DFT results

* CsNpSe2 [P6_3/mmc, hexagonal]: HSE06 computed least direct gap 1.57 eV
* K2Zr(OH)6 [R-3, rhombohedral]: r2SCAN computed least direct gap 5.90 eV
* perovskite thallium manganese trifluoride: HSE06 computed least direct gap 4.47 eV, computed band gap with spin-orbit coupling 4.18 eV
* MnPtF6 [R-3, rhombohedral]: HSE06 computed least direct gap 3.48 eV, computed band gap with spin-orbit coupling 3.48 eV
* MnScInS3 [Cmcm, orthorhombic]: r2SCAN computed least direct gap 1.14 eV
* C5H8ClN5O6 [P-1, triclinic]: HSE06 computed least direct gap 3.65 eV, computed band gap with spin-orbit coupling 3.65 eV
* InS (indium(II) sulfide) [R-3m, rhombohedral]: HSE06 computed least direct gap 1.38 eV, computed band gap with spin-orbit coupling 0.69 eV; vs lab value: InS (orthorhombic, Pnnm): smallest direct gap = 2.58 eV (single crystal, 10 K, optical absorption), band gap = 2.07 eV (4.2 K)
* KPbBiCl6 [P-31c]: HSE06 computed least direct gap 4.26 eV, computed band gap with spin-orbit coupling 3.41 eV, computed least direct gap with spin-orbit coupling 3.41 eV
* RaPtCm2O5 [P4/mbm, tetragonal]: HSE06 computed least direct gap 4.06 eV, computed band gap with spin-orbit coupling 3.73 eV
* In4Se3 (tetraindium triselenide) [Pnnm, orthorhombic]: HSE06 computed least direct gap 0.62 eV, computed band gap with spin-orbit coupling 0.60 eV; vs lab value: band gap = 0.65 eV, band gap = 0.65 eV
* KRhTeO6 [P312, trigonal]: HSE06 computed least direct gap 1.75 eV
* YSbO2S [P2_1/m, monoclinic]: HSE06 computed least direct gap 3.47 eV, computed band gap with spin-orbit coupling 2.80 eV, computed least direct gap with spin-orbit coupling 3.44 eV
* Fr2NaAmCl6 [Fm-3m, cubic]: HSE06 computed least direct gap 3.07 eV
* Na3Cd2ZrO6 [C2/m, monoclinic]: HSE06 computed least direct gap 0.30 eV
* Li2ThSb2 [P-3m1, trigonal]: HSE06 computed least direct gap 1.39 eV, computed band gap with spin-orbit coupling 0.59 eV, computed least direct gap with spin-orbit coupling 1.11 eV
* Cs3LaNp2Se6 [C2/m, monoclinic]: r2SCAN+rVV10 computed least direct gap 1.00 eV, computed band gap with spin-orbit coupling 0.56 eV
* Pb3SnBr6Cl2 [C2/m, monoclinic]: HSE06 computed least direct gap 3.00 eV, computed band gap with spin-orbit coupling 2.15 eV, computed least direct gap with spin-orbit coupling 2.34 eV
* Ga2Al2GeO8 [C2/m]: r2SCAN computed least direct gap 3.97 eV
* Ag2FeGeS4 [I-4, tetragonal]: HSE06 computed least direct gap 2.20 eV
* Rb3Ba2RhO6 [C2/m, monoclinic]: HSE06 computed least direct gap 1.62 eV
* N2S4O2 [P-1, triclinic]: r2SCAN+rVV10 computed least direct gap 2.48 eV
* Cu2NiF6 [C2/m, monoclinic]: HSE06 computed least direct gap 4.22 eV
* TiS2 (titanium(IV) sulfide) [R-3m, rhombohedral]: r2SCAN+rVV10 computed least direct gap 0.60 eV
* Sr2CaMoO6 [C2/m, monoclinic]: HSE06 computed least direct gap 3.71 eV, computed band gap with spin-orbit coupling 3.68 eV; vs lab value: Sr2CaMoO6 (P21/c): band gap = 2.7 eV (powder, diffuse reflectance), optical gap = 2.7 eV (at room temperature, from the onset of optical absorption)
* Na4MnTeO6 [C2, monoclinic]: HSE06 computed least direct gap 2.73 eV, computed band gap with spin-orbit coupling 2.67 eV
* Sb3O4F [P2/c, monoclinic]: HSE06 computed least direct gap 3.93 eV, computed band gap with spin-orbit coupling 3.69 eV, computed least direct gap with spin-orbit coupling 3.90 eV
* C14H18Cl2N2O2 [P-1, triclinic]: HSE06 computed least direct gap 4.49 eV, computed band gap with spin-orbit coupling 4.30 eV
* C16H9MnO6 [P-1]: HSE06 computed least direct gap 3.59 eV, computed band gap with spin-orbit coupling 3.53 eV
* K2Tl2PtO6 [C2/m, monoclinic]: HSE06 computed least direct gap 2.66 eV, computed band gap with spin-orbit coupling 2.33 eV, computed least direct gap with spin-orbit coupling 2.59 eV
* Ba3CaBi2O9 [P-3m1]: HSE06 computed least direct gap 1.42 eV, computed band gap with spin-orbit coupling 1.38 eV, computed least direct gap with spin-orbit coupling 1.38 eV
* C7H6ClNO3S [P21/c]: HSE06 computed least direct gap 2.93 eV, computed band gap with spin-orbit coupling 2.93 eV
* CsAcW2O7 [P4/mmm, tetragonal]: HSE06 computed least direct gap 1.82 eV